DFT results

Cd₃Mg₄S₄Se₃ [R3m], (11-20)-plane biaxial strain: -2.4% by DFT-PBEsol (remark: doubtful: the differences between the cells may be largely numerical noise or rounding) -> reciprocal of the direction-averaged inverse hole effective mass 0.451 m0
B1 calcium monosulfide, [110], [001] shear strain component = +2.25% by DFT-PBE -> avg. NN distance r_NN 2.859 angstrom, minimum distance from Ca to its nearest neighbors 2.859 angstrom, longest Ca bond length in the first coordination shell 2.859 angstrom
Pb₃CdSn₂Te₆ [Amm2] by DFT-PBE -> longest Te bond length in the first coordination shell 3.419 angstrom
W₃Mn [R-3m] by DFT-r2SCAN -> density of states N(E) averaged over approximately E_F ± 0.2 eV 0.675 states/eV per atom, mean Fermi velocity ⟨v_F⟩ 4.606 10⁵ m/s, spin polarization ratio near the Fermi energy 48.55 %, maximum local spin moment 2.337 μ_B
Mo₄S₆TeSe, atomically thin sheet, under an in-plane biaxial strain of -1.5% by DFT-PBE (remark: doubtful) -> VBM depth below vacuum 5.96 eV
SbScSe₂Te [R3m] by r2SCAN0 -> calculated bandgap 1.33 eV
Hf₂Co₂Sn [P4/mbm] by DFT-PBE -> maximum local spin moment 0.000 μ_B
Sc₂AgTiN₄ [P-6m2], (0001)-plane biaxial strain: -1.5% by PET-OMAD-S (machine-learned potential) -> atomic volume 12.5 A^3/atom
W₇Nb [P-4m2] by DFT-PBEsol -> atomic volume 16.1 A^3/atom
AlGaAs₂ [P4/mmm] by DFT-PBEsol -> atomic volume 18.4 A^3/atom
cubic lanthanum aluminium oxide [Pm-3m], uniaxial strain ε = +2% along [001] by PET-OMat-S (machine-learned potential) -> atomic volume 11.2 A^3/atom [experiment: unstrained LaAlO3 (Pm-3m): volume 11.08 Å³/atom (diffraction)]
ScLiSn [F-43m] by DFT-PBE -> lowest q = 0 optical phonon frequency ν_opt (minus sign if imaginary) 161.6 1/cm